DFT results

Within PBE+U, NaMn3F7 [Imma] is found to have a maximum atom-resolved spin moment of 4.680 μ_B.

Within r2SCAN, In2BPSb2 [P3m1, no. 156] is found to have a DOS within ~0.2 eV of EF of 0.108 states/eV per atom.

Within PBEsol, intermetallic Ru3Co2Ni [P-3m1, no. 164] (at the lattice parameters of Fe3Co2Ni) is found to have a net spin moment of 0.47 μB per atom.

cubic calcium titanate [Pm-3m, no. 221] was studied in GW (G0W0@PBE), where its calculated direct gap Eg,dir equals 3.881 eV. In experiments on CaTiO3 (orthorhombic perovskite, Pnma), the smallest direct gap is 3.5 eV (Gamma-Gamma, approximate).

hafnium palladium silicide (HfPdSi) [Pnma, no. 62] was studied in PBE (remark: doubtful: it includes the strain energy of another functional's geometry), where its enthalpy of formation equals -0.94 eV per atom.

neodymium chromium boride (Nd3Cr11B4) [Cmmm, no. 65] was studied in PBE, where its unit cell dimension a equals 5.331 Å, its b lattice parameter equals 9.040 Å and its c-axis length equals 10.18 Å.

barium gadolinium silicide (BaGdSi4) [Immm, no. 71] was studied in SevenNet-0 (machine-learned potential) (remark: doubtful: it relaxed to a cell whose proportions differ from the given one's by over 8%), where its lowest zone-center optical phonon frequency (negative if imaginary) equals -63.50 cm^-1.

InS [P63/mmc] was studied in PBE+D3(BJ), where its harmonic mean of the directional hole effective masses equals 0.257 m₀, its G_Hill equals 16.06 GPa, its polycrystalline Young's modulus (Hill) equals 40.85 GPa, its C11 equals 73.15 GPa and its C12 equals 24.65 GPa.

rhombohedral BTO (uniaxial strain ε = +3% along [0001]) was studied in HSEsol, where its calculated electronic band gap equals 3.85 eV. In experiments on unstrained BaTiO3 (perovskite), the band gap is 3.4 eV (thermal gap (electron-hole ionisation enthalpy), extrapolated to 0 K).

Within r2SCAN, ruthenium iridium oxide (Ru3IrO8) [C2/m, no. 12] is found to have an enthalpy of formation of -1.16 eV per atom.

SnSiO4 [C2] (+1% uniaxial strain along [001]) was studied in MS2, where its electron effective mass m* equals 0.62 m₀.

Within HSEsol, a 2D sheet of carbon (C) (remark: doubtful) is found to have a WF of 4.33 eV.

cesium (Cs) [Fm-3m, no. 225] was studied in PET-OMat-S (machine-learned potential), where its volume equals 116.4 Å³ per atom. Experiment gives Cs (Im-3m) a volume of 111.66 Å³/atom (78 K, diffraction).

Within MACE-MPA-0 (machine-learned potential), CoPtCu2 [Cmmm] is found to have an enthalpy of formation of 0.05 eV per atom.

Within PBEsol, strontium chromium lead oxide (Sr2CrPbO6) [Fm-3m, no. 225] is found to have an enthalpy of formation of -2.06 eV per atom.

Ag2CuSn [Pmn21] was studied in LDA, where its DOS within ~0.2 eV of EF equals 0.266 states/eV per atom.